We ran r2SCAN+rVV10 on monoclinic Sr5LaSe6 (space group C2/m, #12) and found that its volume is 29.8 Å³/atom.
We ran r2SCAN+U on Sr3LaCo2O8 (space group Cm) and found that its volume is 13.0 Å³/atom.
We ran r2SCAN on orthorhombic BaGa2Sn4 (space group Cmmm, #65) and found that its volume is 27.7 Å³/atom.
When Sc15C19 (space group P4/mnc) is calculated with r2SCAN, the volume is 12.2 Å³/atom.
Measurements on KHo(SO4)2·H2O (P21/c) find a volume of 12.44 Å³/atom (293 K, diffraction). When monoclinic KHo(SO4)2·H2O (space group P2_1/c, #14) is calculated with r2SCAN, the volume is 12.3 Å³/atom.
When Cs2NbI4Br2 (space group I4/mmm) is calculated with r2SCAN+rVV10, the volume is 39.9 Å³/atom.
When BaPt5Si2 (space group Immm) is calculated with r2SCAN, the volume is 17.8 Å³/atom.
We ran r2SCAN+rVV10 on C18H11BrCl2N2O (space group P-1) and found that its volume is 11.4 Å³/atom.
We ran r2SCAN+U on Pu(HSO4)2(SO4) (space group P-1) and found that its volume is 11.9 Å³/atom.
In experiments on Ag2HPO4 (P3112), the volume is 12.46 Å³/atom (diffraction). We ran r2SCAN on trigonal silver hydrogen phosphate (Ag2HPO4) (space group P3_112, #151) and found that its volume is 12.4 Å³/atom.
When orthorhombic Ce2Sc3Si4 (space group Pnma, #62) is calculated with r2SCAN, the volume is 21.4 Å³/atom.
We ran r2SCAN+rVV10 on Ac2MgN2Br2 (space group I4/mmm) and found that its volume is 21.5 Å³/atom.
When NaYF4 (space group P4/mmm) is calculated with r2SCAN, the volume is 13.0 Å³/atom.
When trigonal NaTlAg2Te2 (space group P-3m1, #164) is calculated with r2SCAN+rVV10, the volume is 27.4 Å³/atom.
When trigonal Ac2PH2Br (space group P-3m1, #164) is calculated with r2SCAN, the volume is 22.5 Å³/atom.
We ran r2SCAN on tetragonal Ti2Pd9Cu (space group P4/mmm, #123) and found that its volume is 14.6 Å³/atom.
We ran r2SCAN+rVV10 on monoclinic Ba2Ag3Sb5 (space group C2/c, #15) and found that its volume is 28.7 Å³/atom.
We ran r2SCAN on Sr2Pt6SiP (space group R-3m) and found that its volume is 19.8 Å³/atom.
When tetragonal ErCo4B4 (space group P4_2/nmc, #137) is calculated with r2SCAN, the volume is 9.5 Å³/atom.
We ran r2SCAN on tetragonal Ba4SrZn (space group P4/mmm, #123) and found that its volume is 53.6 Å³/atom.
When triclinic Pd13Sb2 (space group P-1, #2) is calculated with r2SCAN, the volume is 15.5 Å³/atom.
As measured, NaCSO3Cl3·H2O (P21/c) has a volume of 15.99 Å³/atom (291 K, diffraction). When NaCSO3Cl3·H2O (space group P21/c) is calculated with r2SCAN+rVV10, the volume is 14.9 Å³/atom.
We ran r2SCAN on trigonal Cs2GdYO4 (space group P-3m1, #164) and found that its volume is 18.8 Å³/atom.
When Cs4ThNp3Se8 (space group R-3m) is calculated with r2SCAN+rVV10, the volume is 33.7 Å³/atom.
When orthorhombic SrAuAl4 (space group Cmcm, #63) is calculated with r2SCAN, the volume is 20.3 Å³/atom.
When hexagonal Ti3Rh2In3 (space group P-62m, #189) is calculated with r2SCAN, the volume is 17.6 Å³/atom.
We ran r2SCAN on rhombohedral Bi3Cu2Sb3O14 (space group R-3m, #166) and found that its volume is 12.7 Å³/atom.
When triclinic Mn3Fe2Cr(PO4)6 (space group P1, #1) is calculated with r2SCAN+U, the volume is 11.8 Å³/atom.
We ran r2SCAN on hexagonal NiIr (space group P-6m2, #187) and found that its volume is 12.8 Å³/atom.
We ran r2SCAN+U+rVV10 on monoclinic NaFe3Br9 (space group Cc, #9) and found that its volume is 32.7 Å³/atom.
We ran r2SCAN on Pd14InAl (space group P4/mmm) and found that its volume is 15.1 Å³/atom.
When tetragonal PdPt2Zn (space group P4/mmm, #123) is calculated with r2SCAN, the volume is 14.7 Å³/atom.